| Compound | Symmetry | Case | Theory | Remark | Result | experimental value |
|---|---|---|---|---|---|---|
| Lu$_{2}$Si$_{2}$O$_{7}$ | P2$_{1}$/c | (010)-oriented surface, 5.3 Å slab | vdW-DF2 | doubtful: it includes the strain energy of another functional's geometry | γ$_{surf}$ 1.16 J/m2 | - |
| V-Co compound VCo | Pm-3m | - | DFT (r2SCAN) | - | net magnetic moment μ 0.98 μB per atom | - |
| ytterbium platinum antimonide (YbPtSb) | F-43m | (110)-oriented surface, 4.6 Å slab | hybrid DFT (HSE06) | - | work function Φ 3.33 eV | - |
| Li$_{2}$MoOF$_{5}$ | Cm | neutral interstitial fluorine, 27-atom simulation cell | DFT (r2SCAN) | - | total magnetization of the cell 2 μB; maximum spin magnetic moment on a single atom 0.532 μB | - |
| Ag$_{3}$NO$_{3}$Se | R3c | substitutional bismuth on the silver site, substitution level 1/12 | HSEsol | - | computed largest gap near E$_{F}$ 1.167 eV; computed energy gap between occupied and unoccupied states 0.777 eV | - |
| calcium chromium oxide (CaCrO$_{3}$) | Pnma | (001)-oriented surface, 7.8 Å slab | vdW-DF-C09 | not the ground state | net magnetic moment μ 0.40 μB per atom | - |
| magnesium aluminum oxide (MgAl$_{2}$O$_{4}$) | Cmcm | substitutional carbon on the oxygen site (next to 3 Al), x_C = 4.17% | r2SCAN+D3(BJ) | - | total magnetization of the cell 2 μB; maximum spin magnetic moment on a single atom 1.065 μB | - |
| HfTiN2 | P63/mmc | neutral Ti-on-Hf antisite, 32-atom cell | HISS | - | electronic density of states near the Fermi level (within about 0.4 eV) 0.079 states/eV per atom | - |
| vanadium ruthenium germanide (VRu$_{4}$Ge$_{3}$) | I4/mmm | (100)-oriented surface, 10.6 Å slab | DFT (r2SCAN) | - | net magnetic moment μ 0.00 μB per atom | - |
| molybdenum cobalt germanide (MoCoGe$_{4}$) | Pmc2$_{1}$ | neutral interstitial molybdenum, 24-atom simulation cell | DFT (r2SCAN) | - | max. displacement of host atoms 1.371 Å | - |
| silver fluoride (Ag$_{2}$F$_{5}$) | P-1 | substitutional cadmium on the silver site (site 3 of 4), substitution level 1/8 | DFT (r2SCAN) | - | electronic density of states near the Fermi level (within about 0.4 eV) 0.219 states/eV per atom | - |
| IrCo4Ag3 | P3m1 | (11-20) surface, 4.0 Å film | r2SCAN+rVV10 | doubtful: it includes the strain energy of another functional's geometry | γ$_{surf}$ 2.01 J/m2 | - |
| SnGe$_{4}$Si | I-4m2 | (100)-oriented surface, H-passivated thin film, t = 8.2 Å | DFT (LDA) | - | ionisation energy 4.45 eV | - |
| Ge4SeTeS2 | Pm | - | DFT-PBEsol | - | mean bond length at the S site for 6-fold coordination 2.829 Å | - |
| Ni3AgSn3 | Cm | (010) surface, 6.1 Å film | r2SCAN+rVV10 | - | electronic density of states near the Fermi level (within about 0.2 eV) 0.533 states/eV per atom | - |
| Mo-Pt compound MoPt$_{2}$ | Cmmm | - | AM05 | - | electronic density of states near the Fermi level (within about 0.4 eV) 0.840 states/eV per atom | - |
| HfTiMo2W2O18 | I4mm | - | DFT-PBEsol | - | spin polarisation of the electronic states near the Fermi level -39.33 %; maximum spin magnetic moment on a single atom 0.509 μB | - |
| Mg-Pd-Zn compound MgPd$_{9}$Zn$_{2}$ | P4/mmm | substitutional mercury on the zinc site, substitution level 1/8 | DFT-PBEsol | - | electronic density of states near the Fermi level (within about 0.4 eV) 0.861 states/eV per atom | - |
| Ba-Zn-Al-Sn compound BaZn$_{2}$AlSn | I4mm | - | DFT-PBEsol | - | formation energy from the elements -0.34 eV atom⁻¹ | - |
| NaSrAs | F-43m | (110) surface, 12.6 Å film | optB88-vdW | - | CBM depth below vacuum 3.03 eV | - |
| RhPt2 | I4/mmm | neutral Rh vacancy, 27-atom cell, Pt-rich | DFT-PBEsol | - | formation energy E$_{f}$ 0.94 eV | - |
| ordered Fr$_{2}$KI$_{1.5}$Cl$_{1.5}$ | P-3m1 | - | DFT (r2SCAN) | - | incompressibility 12 GPa | - |
| Pt3Ag7 | - | (110) film, about 9 Å thick ({111} on the underlying cubic axes), with Hg for the outermost Ag | DFT-PBEsol | doubtful | electronic density of states near the Fermi level (within about 0.2 eV) 0.513 states/eV per atom | - |
| V-Rh-Ga compound VRh$_{3}$Ga$_{2}$ | P4/mmm | (110)-oriented surface, 8.0 Å slab | r2SCAN+SOC | doubtful: it includes the strain energy of another functional's geometry | γ$_{surf}$ 1.83 J/m2 | - |
| VIr3 | Pm-3m | Cd substituting for V, 1 in 8 | DFT-PBEsol | - | substitution energy 2.61 eV | - |
| Co-Cu-Al compound Co$_{2}$Cu$_{2}$Al | I4/mmm | (001)-oriented surface, 14.2 Å slab | BEEF-vdW | - | electronic density of states near the Fermi level (within about 0.2 eV) 1.050 states/eV per atom; spin polarisation of the electronic states near the Fermi level -66.96 %; maximum spin magnetic moment on a single atom 0.827 μB | - |
| SiBiTe$_{3}$ | R-3 | nanosheet, thickness of 3 layers | sX-LDA | - | computed bandgap 1.23 eV | bulk SiBiTe3 (R-3): band gap 0.25 eV (infrared absorption edge) |
| samarium manganese silicide (SmMnSi) | P4/nmm | (100)-oriented surface, 3.9 Å slab | DFT-PBEsol | - | work function Φ 2.86 eV | - |
| Ni2Pt2Ag5 | Immm | - | DFT-PBEsol | - | net magnetic moment μ 0.08 μB per atom | - |
| Hf$_{2}$PtSe$_{3}$Te$_{3}$ | - | neutral missing tellurium atom (site 1 of 3) in a sheet, 27-atom simulation cell | DFT (r2SCAN) | - | computed largest gap near E$_{F}$ 0.837 eV; computed energy gap between occupied and unoccupied states 0.837 eV | - |
| Ta-Nb-Mo-W compound TaNb$_{2}$Mo$_{2}$W$_{6}$ | Cm | - | DFT-PBEsol | - | formation energy from the elements -0.08 eV atom⁻¹ | - |
| AgAuS2 | P21/c | neutral S vacancy (site 1 of 2), 32-atom cell | DFT (r2SCAN) | - | average outward displacement of the defect's nearest neighbors -0.219 Å; max. displacement of host atoms 0.788 Å | - |